In the lab, Ga2CoMn (Fm-3m) shows a saturation moment per atom of 0.335 μB (5 K, magnetometry). r²SCAN gives Ga2CoMn in P42/mnm, No. 136 a largest atomic magnetic moment of 3.85 Bohr magnetons, a Js of 0.91 T, a modulus of the electron spin polarization P(EF) of 10 % and a FM stabilisation energy against the most favourable competing order of 11 meV per magnetic atom. r²SCAN predicts that UIr2Be2 in I4/mmm has a calculated VBM–CBM gap of 0.00 eV. r2SCAN+rVV10 predicts that Mn2LiBr6 in P1, No. 1 has a calculated density of 4.32 g/cm³, a cohesive energy of 3.15 eV atom⁻¹ and a N(EF) of 0.29 per eV per atom. HSE predicts that KSiBO4 in C2 has a calculated lowest direct bandgap of 6.98 eV. r2SCAN+U gives VCrO4 in Pna21, No. 33 a calculated density of 4.75 g/cm³. When SrO (NaCl type, Fm-3m) is measured, the smallest direct gap is 5.79 eV (single crystal, 2 K, direct gap at X point). HSE predicts that SrO in P63/mmc, No. 194 has a calculated lowest direct bandgap of 4.00 eV. r2SCAN+rVV10 predicts that Bi4Pd3La3 in I-43d, No. 220 has a calculated VBM–CBM gap of 0.00 eV. r²SCAN gives OsCaRbO4 in P4/nmm, No. 129 a calculated lowest direct bandgap of 0.87 eV. HSE predicts that chalcopyrite CaGeN2 has a calculated VBM–CBM gap of 4.03 eV. r²SCAN gives MoMn3O6 in R3, No. 146 a calculated lowest direct bandgap of 0.83 eV. r2SCAN+U gives V2ThCoO8 in I-4m2, No. 119 an average volume per atom of 13.3 Å3/atom. r2SCAN+rVV10 gives Ta2Ag2SrO7 in I4/mmm, No. 139 a calculated density of 7.83 g/cm³, a decomposition energy ΔEd (compound minus competing phases) of 60 meV per atom and a cohesive energy of 6.23 eV atom⁻¹.